Simulation summary

| Crystal | Space group | Case | Theory | Volume [Å³ per atom] | lab value |
|---|---|---|---|---|---|
| TlLiSb | F-43m, no. 216 | - | DFT-r2SCAN | 24.6 | - |
| RaCu6Sn2 | P4/mmm | - | DFT-r2SCAN | 19.8 | - |
| MoHg₂O₂F₄ | P1, no. 1 | - | r2SCAN+rVV10 | 15.7 | - |
| Ti3O | R-3c | - | DFT-r2SCAN | 13.7 | Ti3O (P-31c): volume 13.72 Å³/atom (diffraction) |
| caesium bromate | R3m, no. 160 | - | DFT-r2SCAN | 20.2 | - |
| AgK₂SbS₃ | Cm, no. 8 | - | DFT-HSE06 | 30.1 | - |
| BeLaSiH | P4/nmm, no. 129 | - | DFT-r2SCAN | 15.7 | - |
| Re2Pt | P63/mmc | - | DFT-r2SCAN | 14.8 | - |
| Os₂Sc | P6₃/mmc, no. 194 | - | DFT-r2SCAN | 16.5 | - |
| Sn₂CsI₅ | I4/mcm, no. 140 | - | r2SCAN+rVV10 | 40.5 | - |
| BeZnCaN₂ | Fmmm, no. 69 | - | DFT-r2SCAN | 12.3 | - |
| CoTa₂ | I4/mcm, no. 140 | - | r2SCAN+rVV10 | 15.2 | volume 15.49 Å³/atom (diffraction) |
| Li₅Sb₄ | I4/mmm, no. 139 | - | r2SCAN+rVV10 | 20.6 | - |
| Re₂MoTi | Fm-3m, no. 225 | - | DFT-PBE | 15.2 | - |
| In₂BaBr₄ | P2₁/m, no. 11 | - | r2SCAN+rVV10 | 33.2 | - |
| PbCaS₂ | I4₁/amd, no. 141 | - | vdW-DF-cx | 24.4 | - |
| ZnK₄As₂ | R-3m, no. 166 | - | r2SCAN+rVV10 | 35.6 | volume 36.67 Å³/atom (293 K, diffraction) |
| potassium graphitide | P6/mmm, no. 191 | - | DFT-PBEsol | 12.4 | - |
| Rh₂Ru₂NdB₄ | P-4, no. 81 | - | r2SCAN+rVV10 | 12.5 | - |
| BePtOs₂ | P3m1, no. 156 | spin polarization neglected | DFT-r2SCAN | 13.1 | - |
| PbMg₂P₂ | P6₃/mmc, no. 194 | - | DFT-r2SCAN | 22.9 | - |
| AlScBi₂O₆ | R3, no. 146 | - | DFT-HSE06 | 12.5 | - |
| TiNa₃RbS₄ | R3m, no. 160 | - | DFT-HSE06 | 31.3 | - |
| Na₆OS₂ | R-3, no. 148 | - | DFT-r2SCAN | 20.8 | - |
| cubic sodium tungsten bronze W₄Na₃O₁₂ | Im-3, no. 204 | - | DFT-r2SCAN | 11.9 | - |
| Al₄Ni₃Li | P4/mmm, no. 123 | - | DFT-r2SCAN | 12.4 | - |
| In2Se2S | Cc | - | r2SCAN+rVV10 | 28.1 | - |
| NaCsSb₂S₄ | P2/c, no. 13 | - | r2SCAN+rVV10 | 29.3 | - |
| In₈Ca | Fmmm, no. 69 | - | DFT-r2SCAN | 26.4 | - |
| IrBaRbH₆ | F-43m, no. 216 | - | DFT-PBEsol | 14.6 | - |
| FeNi₄Li₄O₉ | C2/m, no. 12 | - | r2SCAN+U | 8.5 | - |
| NbGaOCl₅ | P-1, no. 2 | - | r2SCAN+D4 | 27.4 | - |